First-principles data

Within r2SCAN meta-GGA, LaBiO3 [Pnma, orthorhombic] is found to have an electronic dielectric constant of 4.86, an ε_ionic of 22.7, an index of refraction of 2.20, a linear birefringence of 0.070, a below-gap reflectance of 0.141 and an electronic contribution to the polarizability of 11.6 Å³ per formula unit.

FeGeSbO6 [P-31c] was studied in HSE06 hybrid DFT, where its electronic dielectric constant equals 4.50, its index of refraction equals 2.12, its linear birefringence equals 0.057, its below-gap reflectance equals 0.129 and its electronic contribution to the polarizability equals 12.1 Å³ per formula unit.

perovskite potassium copper fluoride [I4/mcm, tetragonal] was studied in r²SCAN and HSE06, where its electronic dielectric constant equals 2.34, its ε_ionic equals 4.29, its index of refraction equals 1.53, its linear birefringence equals 0.023, its below-gap reflectance equals 0.044 and its electronic contribution to the polarizability equals 4.90 Å³ per formula unit.

Within HSE06 hybrid DFT, SrSc2O4 [Pnma] is found to have an electronic dielectric constant of 3.89, an index of refraction of 1.97, a linear birefringence of 0.054, a below-gap reflectance of 0.107 and an electronic contribution to the polarizability of 10.2 Å³ per formula unit.

Within HSE06 hybrid DFT, ReOF4 (rhenium oxytetrafluoride) [C2/c, monoclinic] is found to have an electronic dielectric constant of 2.40, an index of refraction of 1.55, a linear birefringence of 0.052, a below-gap reflectance of 0.046 and an electronic contribution to the polarizability of 6.22 Å³ per formula unit.

BaMn2F6 [P-31m, trigonal] was studied in r²SCAN+U and HSE06, where its electronic dielectric constant equals 2.12, its ε_ionic equals 6.57, its index of refraction equals 1.46, its linear birefringence equals 0.014, its below-gap reflectance equals 0.035 and its electronic contribution to the polarizability equals 9.77 Å³ per formula unit.

BaWO4 (barium tungstate) [I41/amd, tetragonal] was studied in r2SCAN meta-GGA, where its electronic dielectric constant equals 2.90, its ε_ionic equals 3.81, its index of refraction equals 1.70, its linear birefringence equals 0.100, its below-gap reflectance equals 0.068 and its electronic contribution to the polarizability equals 10.7 Å³ per formula unit. When BaWO4 (I41/a) is measured, the refractive index is 1.84.

Within r2SCAN meta-GGA, SrMg2FeH8 [P-3m1, trigonal] is found to have an electronic dielectric constant of 4.18, an ε_ionic of 7.77, an index of refraction of 2.05, a linear birefringence of 0.047, a below-gap reflectance of 0.118 and an electronic contribution to the polarizability of 13.9 Å³ per formula unit.

KMoO3(IO3) [P21/c] was studied in r2SCAN meta-GGA, where its electronic dielectric constant equals 3.61, its ε_ionic equals 8.51, its index of refraction equals 1.90, its linear birefringence equals 0.295, its below-gap reflectance equals 0.096 and its electronic contribution to the polarizability equals 15.6 Å³ per formula unit.

Within HSE06 hybrid DFT, monoclinic technetium dioxide is found to have an electronic dielectric constant of 8.82, an index of refraction of 2.97, a linear birefringence of 0.300, a below-gap reflectance of 0.246 and an electronic contribution to the polarizability of 5.58 Å³ per formula unit.

alpha-lanthanum sesquisulfide was studied in r²SCAN and r²SCAN+rVV10, where its electronic dielectric constant equals 6.89, its ε_ionic equals 11.6, its index of refraction equals 2.62, its linear birefringence equals 0.041, its below-gap reflectance equals 0.201 and its electronic contribution to the polarizability equals 19.7 Å³ per formula unit. Measurements on La2S3 (γ, Th3P4-defect structure, I-43d) find an electronic permittivity of 7 and a refractive index of 2.8 (at 550 nm).

KLaFe(CN)6 (potassium lanthanum hexacyanoferrate(II)) [P-31c, trigonal] was studied in r2SCAN meta-GGA, where its electronic dielectric constant equals 2.98, its ε_ionic equals 3.05, its index of refraction equals 1.73, its linear birefringence equals 0.012, its below-gap reflectance equals 0.071 and its electronic contribution to the polarizability equals 26.0 Å³ per formula unit.

BaGaSb [P3m1, trigonal] was studied in r²SCAN and r²SCAN+rVV10, where its electronic dielectric constant equals 20.2, its ε_ionic equals 5.95, its index of refraction equals 4.50, its linear birefringence equals 1.094, its below-gap reflectance equals 0.405 and its electronic contribution to the polarizability equals 19.7 Å³ per formula unit.

MgZnO2 [P3m1] was studied in r2SCAN meta-GGA, where its electronic dielectric constant equals 3.67, its ε_ionic equals 7.28, its index of refraction equals 1.92, its linear birefringence equals 0.037, its below-gap reflectance equals 0.099 and its electronic contribution to the polarizability equals 4.81 Å³ per formula unit.

Within HSE06 hybrid DFT, LaYSe3 [Pnma, orthorhombic] is found to have an electronic dielectric constant of 7.61, an index of refraction of 2.76, a linear birefringence of 0.029, a below-gap reflectance of 0.219 and an electronic contribution to the polarizability of 21.5 Å³ per formula unit.

Within HSE06 hybrid DFT, ZnPSeS2 [C2/m, monoclinic] is found to have an electronic dielectric constant of 6.09, an index of refraction of 2.47, a linear birefringence of 0.562, a below-gap reflectance of 0.179 and an electronic contribution to the polarizability of 15.8 Å³ per formula unit.

Within r²SCAN+U and HSE06, In2AlCrO6 [R3, rhombohedral] is found to have an electronic dielectric constant of 4.17, an ε_ionic of 8.33, an index of refraction of 2.04, a linear birefringence of 0.062, a below-gap reflectance of 0.117 and an electronic contribution to the polarizability of 13.0 Å³ per formula unit.

Within HSE06 hybrid DFT, K3NaSi4 [P21/c, monoclinic] is found to have an electronic dielectric constant of 5.50, an index of refraction of 2.35, a linear birefringence of 0.086, a below-gap reflectance of 0.162 and an electronic contribution to the polarizability of 35.2 Å³ per formula unit.

Within HSE06 hybrid DFT, In3SiF7 [Cm] is found to have an electronic dielectric constant of 3.69, an index of refraction of 1.92, a linear birefringence of 0.150, a below-gap reflectance of 0.100 and an electronic contribution to the polarizability of 20.7 Å³ per formula unit.

RhSi2O(PO4)3 [P321, trigonal] was studied in r2SCAN meta-GGA, where its electronic dielectric constant equals 2.72, its ε_ionic equals 2.12, its index of refraction equals 1.65, its linear birefringence equals 0.041, its below-gap reflectance equals 0.060 and its electronic contribution to the polarizability equals 21.7 Å³ per formula unit.

ZnSb2O3Cl2 [Pnma, orthorhombic] was studied in r²SCAN and r²SCAN+rVV10, where its electronic dielectric constant equals 3.98, its index of refraction equals 2.00, its linear birefringence equals 0.055, its below-gap reflectance equals 0.110, its electronic contribution to the polarizability equals 18.0 Å³ per formula unit and its largest ωLO among the polar modes equals 810 1/cm.

Within HSE06 hybrid DFT, RbGaCl4 (rubidium tetrachlorogallate) [Pnma, orthorhombic] is found to have an electronic dielectric constant of 2.52, an index of refraction of 1.59, a linear birefringence of 0.007, a below-gap reflectance of 0.052 and an electronic contribution to the polarizability of 14.2 Å³ per formula unit.

Within HSE06 hybrid DFT, Nd2Sn2O7 [Fd-3m] is found to have an electronic dielectric constant of 3.96, an index of refraction of 1.99, a linear birefringence of 0.000, a below-gap reflectance of 0.110 and an electronic contribution to the polarizability of 17.7 Å³ per formula unit.

Na3Y3(BO3)4 [P63mc, hexagonal] was studied in HSE06 hybrid DFT, where its electronic dielectric constant equals 2.54, its index of refraction equals 1.59, its linear birefringence equals 0.004, its below-gap reflectance equals 0.052 and its electronic contribution to the polarizability equals 24.3 Å³ per formula unit.